{"formula": "Sc₂NbVAl₄Sb₄", "sg": "C222", "case": "(010) in-plane biaxial strain of +1.6%", "xc": "GGA-PBEsol", "DOS within ~0.4 eV of E_F [states/eV per atom]": 0.549, "strain energy E_s [meV per atom]": 6.003, "direction-averaged in-plane stress σ_ip (positive for tension) [GPa]": 3.122}
{"formula": "WNbCN", "sg": "P4/mmm", "xc": "PET-MAD-S 1.6 (machine-learned potential)", "elastic constant C11 [GPa]": 315.3, "elastic constant C12 [GPa]": 318.0, "elastic constant C13 [GPa]": 141.0, "elastic constant C33 [GPa]": 645.8, "elastic constant C44 [GPa]": 38.19}
{"formula": "RbAlSiO₄", "sg": "P6₃", "case": "cell parameters taken from KAlSiO₄", "xc": "HSE06@PBE", "calculated band gap [eV]": 6.43}
{"formula": "α-quartz GeO2", "sg": "P3221", "case": "+0.75% uniaxial strain along [1-100]", "xc": "GGA-PBEsol", "remark": "doubtful", "hole eff. mass (directional harmonic avg.) [m_e]": 5.834}
{"formula": "CsBa2AsCl2", "sg": "P-6m2", "case": "+2.25% uniaxial strain along [11-20]", "xc": "GW (G₀W₀@PBE)", "calculated band gap [eV]": 1.72}
{"formula": "AgAlO₂", "sg": "P6₃/mmc", "xc": "GGA-PBE", "calculated band gap [eV]": 1.43, "lab value": "AgAlO2 (Pna21): band gap = 2.8 eV (powder)"}
{"formula": "rock-salt SrSe", "sg": "Fm-3m", "case": "+3% biaxial strain in the (001) plane", "xc": "GGA-PBEsol", "crystal density [g/cm³]": 4.422, "average nearest-neighbour interatomic distance [Å]": 3.073, "distance from strontium to the closest atom in its first coordination shell [Å]": 3.073, "maximum distance from Sr to its first-shell neighbors [Å]": 3.191, "out-of-plane strain ε_⊥ for the (001) orientation [%]": -0.811, "lab value": "unstrained SrSe (Fm-3m): density = 4.54 g/cm³"}
{"formula": "TaVO₅", "sg": "Pmm2", "xc": "DFT-LDA", "calculated lowest direct bandgap [eV]": 1.184}
{"formula": "Rb₂FCl", "sg": "Pma2", "case": "uniaxial strain ε = -0.5% along [100]", "xc": "PET-OMat-S (machine-learned potential)", "atomic volume [A^3/atom]": 33.1}
{"formula": "Pb₂ZrNbO₆", "sg": "P4mm", "case": "+2.4% equibiaxial strain in (001), other strain components zero", "xc": "r2SCAN+rVV10", "DOS within ~0.2 eV of E_F [states/eV per atom]": 0.257}
{"formula": "VNbO4", "sg": "P21/c", "case": "spins ferromagnetic", "xc": "GGA-PBE", "atomic volume [A^3/atom]": 11.2}
{"formula": "wurtzite GaN", "sg": "P63mc", "case": "-1.2% uniaxial strain along [1-100]", "xc": "GFN1-xTB (tight binding)", "softest optical mode frequency at q = 0 (negative if unstable) [1/cm]": 97.25}
{"formula": "KLaSn₂O₆", "sg": "P4/mmm", "case": "initial space group Cm", "xc": "PBE0@PBE", "calculated band gap [eV]": 3.93}
{"formula": "Lu₄Ti₃O₁₂", "sg": "R3̄", "case": "(0001) in-plane biaxial strain of -2%", "xc": "r²SCAN", "strain energy E_s [meV per atom]": 12.50, "direction-averaged in-plane stress σ_ip (positive for tension) [GPa]": -8.724}
{"formula": "RuNiAl₂", "sg": "P4/mmm", "case": "under 6 GPa", "xc": "rSCAN", "DOS within ~0.2 eV of E_F [states/eV per atom]": 0.330}
{"formula": "ZrSiO₄", "sg": "Pmc2₁", "xc": "MACE-MPA-0 (machine-learned potential)", "atomic volume [A^3/atom]": 11.3, "lab value": "ZrSiO4 (I41/amd): volume = 10.86 Å³/atom (diffraction)"}
{"formula": "BaCaW2O8", "sg": "I-4", "case": "at 15 GPa", "xc": "HSE", "calculated lowest direct bandgap [eV]": 5.673}
{"formula": "GeSiO₄", "sg": "I4̄", "case": "(001) in-plane biaxial strain of +0.75%", "xc": "HSE06@PBE", "calculated band gap [eV]": 6.50}
{"formula": "Ga₈P₃NAs₄", "sg": "R3m", "case": "(0001) in-plane biaxial strain of -0.75%", "xc": "GGA-PBEsol", "unit-cell parameter a [Å]": 7.623, "c lattice constant [Å]": 18.94, "crystal density [g/cm³]": 5.039, "average nearest-neighbour interatomic distance [Å]": 2.257, "distance from arsenic to the closest atom in its first coordination shell [Å]": 2.368, "maximum distance from As to its first-shell neighbors [Å]": 2.475}
{"formula": "L12 LaSn₃", "xc": "r²SCAN", "polycrystalline P-wave velocity [km/s]": 3.635, "transverse acoustic velocity v_T in polycrystalline form [km/s]": 1.992, "Debye temperature from elastic constants [K]": 218.6, "lab value": "Debye temperature = 205 K (calorimetric, experimental value quoted from Bucher et al.)"}
{"formula": "Al₃BAs₄", "sg": "R3m", "xc": "GGA-PBE", "atomic volume [A^3/atom]": 21.5}
{"formula": "Mg₂HfTiO₆", "sg": "Fm3̄m", "xc": "TPSS", "atomic volume [A^3/atom]": 12.3}
{"formula": "WVS₄", "case": "two-dimensional structure, biaxial strain ε_∥ = -1.5%", "xc": "GGA-PBE", "E_vac − E_F [eV]": 5.79}
{"formula": "SbNbTe₄", "sg": "P6̄m2", "case": "+2.4% [11̄00] uniaxial strain, lateral dimensions fixed", "xc": "vdW-DF2", "DOS within ~0.2 eV of E_F [states/eV per atom]": 0.900}